Computed values

LDA predicts that orthorhombic RbLi₂BrCl₂ (#71) (+0.8% uniaxial strain along [010]) has a volume of 22 Å³/atom.
PBEsol gives tetragonal CuCo₄ (#87) a volume of 11 Å³/atom.
r²SCAN gives orthorhombic Ru₅Al₆ (#71) a volume of 14 Å³/atom.
PET-OMat-S (machine-learned potential) gives tetragonal Ba₂Mg₄AlSn₃ (#115) a volume of 29 Å³/atom.
PBEsol gives tetragonal ZrAu₆Al (#123) a volume of 17 Å³/atom.
HSE06+D3 predicts that hexaiodobenzene (C₆I₆) (-1.5% biaxial strain in the (001) plane) has a volume of 26 Å³/atom. When unstrained C6I6 (P21/c) is measured, the volume is 25.07 Å³/atom (100 K, diffraction).
N12 gives orthorhombic GaIn₅As₃Sb₃ (#25) (+2.4% uniaxial strain along [100]) a volume of 31 Å³/atom.
vdW-DF3-opt2 predicts that monoclinic C₂ZnN₂S₂ (#12) (at 0.5 GPa) has a volume of 16 Å³/atom.
optPBE-vdW gives monoclinic C₅H₄N₂Se₂ (#11) (at 1.5 GPa) a volume of 12 Å³/atom.
PBEsol predicts that hexagonal YbPt₅ (#191) (+1.6% uniaxial strain along [0001]) has a volume of 18 Å³/atom.
vdW-DF-cx predicts that orthorhombic FePt₂Ni (#47) has a volume of 13 Å³/atom.
r²SCAN+D3(BJ) gives trigonal ordered TaSnS₃.₅Se₀.₅ (#156) (at 0.5 GPa) a volume of 21 Å³/atom.
r²SCAN gives orthorhombic Rb₂PdPtO₄ (#38) (-2.4% biaxial strain in the (100) plane) a volume of 21 Å³/atom.
PET-OMat-S (machine-learned potential) predicts that hexagonal YSiGe (#187) (P-6m2 order with 33% unlike pairs) has a volume of 21 Å³/atom.
B3LYP gives rhombohedral Ca₂BO₃F (#167) a volume of 22 Å³/atom.
MACE-MPA-0 (machine-learned potential) predicts that rhombohedral Cd₃Sn₄S₃Se₄ (#160) has a volume of 25 Å³/atom.
HSE06 predicts that tetragonal ordered SrHf₀.₅Ti₀.₅O₃ (#123) (at 2.5 GPa) has a volume of 13 Å³/atom.
MACE-MPA-0 (machine-learned potential) predicts that cubic MoC (Fm-3m) has a volume of 10 Å³/atom.
r²SCAN predicts that SrMg5Se6 (C2/m) has a volume of 22 Å³/atom.
PBEsol predicts that tetragonal Cd₂PbSiSb₄ (#121) has a volume of 33 Å³/atom.
PBEsol gives monoclinic Cu₅Au₅Sn₂ (#3) (at 5 GPa) a volume of 15 Å³/atom.
PBEsol predicts that Hf2Zr3N4 (P-3m1) (at 3 GPa) has a volume of 13 Å³/atom.
HSE06 gives monoclinic Ta₂Nb₇ (#12) (at 8 GPa) a volume of 17 Å³/atom.
MS-PBEl predicts that trigonal ZrCr₂SiC₄ (#156) has a volume of 12 Å³/atom.